First-principles data

[DD-RSH-CAM] GeH3BCl5PSi (P2_1/m, monoclinic), at a pressure of 1 GPa: computed smallest direct gap = 5.527 eV
[HSE] Ba2Li6In (P-3m1, trigonal), uniaxial strain ε = +3% along [0001]: volume = 29.7 Å³/atom
[WC] RuCo2Ni2Si10 (R3m, rhombohedral), at a pressure of 12 GPa: density of states within about 0.4 eV of the Fermi level = 0.251 states/eV per atom
[TM] RbCuMgS2 (Cmme, orthorhombic): computed smallest direct gap = 2.083 eV
[PET-OMat-S+D3(BJ) (machine-learned potential)] NaCuHgSiS4 (I-4, tetragonal): elastic constant C44 = 18.95 GPa, Poisson's ratio (Hill average) = 0.371, longitudinal speed of sound in a polycrystal = 4.297 km/s, transverse speed of sound in a polycrystal = 1.944 km/s, elastic Debye temperature = 236.0 K
[GGA-PBEsol] MnRhAs (P-62m, hexagonal), 120° spin structure: density of states within about 0.2 eV of the Fermi level = 0.923 states/eV per atom, largest spin moment on one atom = 3.291 μB, energy relative to the parallel start = 200.7 meV per Mn atom; vs observed: MnRhAs (hexagonal Fe2P-type, P-62m): ordered moment = 3.55 μB (for Mn, 6 K, neutron diffraction)
[PET-MAD-S 1.6+D3(BJ) (machine-learned potential)] Sr6Ca6SnSi5 (P-6, hexagonal), biaxial ε_∥ = -0.75%, (0001) plane: volume = 30.1 Å³/atom
[GGA-PBEsol] Cd2Sn4Se5Te (P3m1, trigonal): density of states within about 0.4 eV of the Fermi level = 0.140 states/eV per atom
[HSE] Ca2TaSnO6 (R3, rhombohedral): computed band gap = 0.00 eV
[r²SCAN+D3(BJ)] SeO3 (Cmcm, orthorhombic), at a pressure of 2 GPa: computed band gap = 2.38 eV
[r²SCAN] Co4AgNi (P-6m2, hexagonal): density = 9.392 g/cm³, mean distance to the nearest neighbour = 2.445 Å, lattice constant a = 2.558 Å, lattice constant c = 12.55 Å, mean distance from the Ag site to its 12 nearest neighbours = 2.678 Å
[vdW-DF3-opt2] Rb3KZn2Pb2 (Pm) (remark: doubtful: the gap is so narrow that the bands may be crossed or inverted): computed smallest direct gap = 0.268 eV
[r²SCAN] Sr3Cu2Fe2O5S2 (I4/mmm, tetragonal): lattice constant a = 3.913 Å, lattice constant c = 26.47 Å, density = 5.292 g/cm³, mean distance to the nearest neighbour = 2.217 Å, shortest distance from Cu to its first shell of neighbours = 2.401 Å, longest distance from Cu to its first shell of neighbours = 2.401 Å
[r²SCAN] Y2Fe2In (Cmmm, orthorhombic), biaxial ε_∥ = +0.8%, (010) plane: longest distance from Fe to its first shell of neighbours = 2.105 Å, strain normal to the (010) plane = -0.807 %
[vdW-DF-cx] Hf3TiBi2As2 (P-3m1, trigonal), P-3m1-type order, 0% pairs of dissimilar atoms (remark: doubtful: it includes the strain energy of another functional's geometry): formation energy = -0.64 eV/atom
[optB88-vdW] MgHfNbC (P2/m, monoclinic): computed band gap = 0.00 eV
[HSE] TaAg2Cu (P4/mmm, tetragonal) (remark: doubtful: it includes the strain energy of another functional's geometry): formation energy = 0.27 eV/atom
[r²SCAN+D3(BJ)] LiYI4 (P-1, triclinic): hole mass (harmonic mean over directions) = 0.926 m_e, energy relative to the P2/m order = -4.242 meV/atom
[PET-OMat-S (machine-learned potential)] NbAg5Zn4 (P4/mmm, tetragonal): lowest optical phonon at the zone centre (negative if imaginary) = 35.84 cm⁻¹
[r²SCAN+rVV10] CuPbOS (P4/nmm, tetragonal): formation energy = -0.52 eV/atom
[PET-MAD-S 1.6 (machine-learned potential)] Y6Ru4ZnCd (P4/mmm, tetragonal): volume = 21.1 Å³/atom
[TM] BiSc5Se6Te3 (P3m1, trigonal) (remark: doubtful: it includes the strain energy of another functional's geometry): formation energy = -1.32 eV/atom
[PBEsol+D3] COTe (R3m): hole mass (harmonic mean over directions) = 1.335 m_e
[GGA-PBEsol] YLuK2F8 (P4/mmm, tetragonal): volume = 14.7 Å³/atom